DFT results

Crystal, Symmetry, System, Method, Result, experiment
Hf2V3Fe, R-3m, -, WC, N(E) within ~0.2 eV of EF 0.929 states/eV per atom, -
Sn₂Cd₃Se₂Te₃, C2/m, -, WC, N(E) within ~0.2 eV of EF 0.123 states/eV per atom, -
Co₃MoSi₄, R3, "+3% biaxial strain parallel to (10-10), zero out-of-plane strain", PBEsol, N(E) within ~0.2 eV of EF 0.782 states/eV per atom; strain energy 29.50 meV/atom; mean in-plane stress σ∥ (positive = tensile) 12.54 GPa, -
BeCuSe₂, I-42d, +1% axial strain in the [110] direction, WC, N(E) within ~0.2 eV of EF 0.676 states/eV per atom, -
ordered Hf₀.₆Zr₀.₄N, C2/m, -, LAK, N(E) within ~0.2 eV of EF 0.305 states/eV per atom, -
Ni₃IrTi₄, R-3m, -, r2SCAN+rVV10, N(E) within ~0.2 eV of EF 1.143 states/eV per atom, -
L12 trinickel aluminide, -, -, HSE03, N(E) within ~0.2 eV of EF 0.255 states/eV per atom; spin polarisation near the Fermi level 14.12 %; shear modulus (VRH average) 83.87 GPa; Young's modulus (Voigt–Reuss–Hill average) 217.5 GPa; single-crystal elastic constant C11 234.7 GPa; single-crystal elastic constant C12 150.1 GPa, "shear modulus 77.8 GPa (L1_2), Young's modulus 201 GPa (γ', polycrystalline average), C11 224.3 GPa (cubic, single crystal), C12 148 GPa (quoted from Yoo)"
FeCo5Ga2, I4/mmm, -, MS-PBEl, N(E) within ~0.2 eV of EF 0.676 states/eV per atom; spin polarisation near the Fermi level -49.91 %; largest atomic spin magnetic moment 2.894 μ_B, -
bismuth manganese trioxide, R3m, -, r2SCAN, N(E) within ~0.2 eV of EF 0.121 states/eV per atom; spin polarisation near the Fermi level 100 %; largest atomic spin magnetic moment 3.796 μ_B, "BiMnO3 (monoclinic perovskite, C2): ordered moment 3.2 μB (for Mn, 20 K, neutron powder diffraction)"
Sb₂RuFeO₆, Cm, -, r2SCAN, N(E) within ~0.2 eV of EF 0.245 states/eV per atom; spin polarisation near the Fermi level -99.79 %; largest atomic spin magnetic moment 4.054 μ_B, -
MnNb₄, I4/m, lattice fixed to that of V₄Mn, r2SCAN, N(E) within ~0.2 eV of EF 0.598 states/eV per atom, -
SnAuCu, I4/mmm, under biaxial strain of +2% in the (001) plane, PBEsol, N(E) within ~0.2 eV of EF 0.307 states/eV per atom; mean in-plane stress σ∥ (positive = tensile) 1.922 GPa, -
A15 SnV₃, Pm-3n, -, TM, N(E) within ~0.2 eV of EF 1.527 states/eV per atom, -
AlCd₃Pt₄, I4/mmm, lattice fixed to that of Pt₄Zn₃Al, r2SCAN+SOC, N(E) within ~0.2 eV of EF 0.201 states/eV per atom, -
calcium iridate, P6₃22, under biaxial strain of +1% in the (0001) plane, PBEsol, N(E) within ~0.2 eV of EF 0.550 states/eV per atom; strain energy 1.540 meV/atom; mean in-plane stress σ∥ (positive = tensile) 1.806 GPa, -
SrGe₂P₂, R-3m, -1.5% axial strain in the [0001] direction, r2SCAN+rVV10, N(E) within ~0.2 eV of EF 0.043 states/eV per atom; strain energy 1.302 meV/atom; tension-positive uniaxial stress -1.173 GPa, -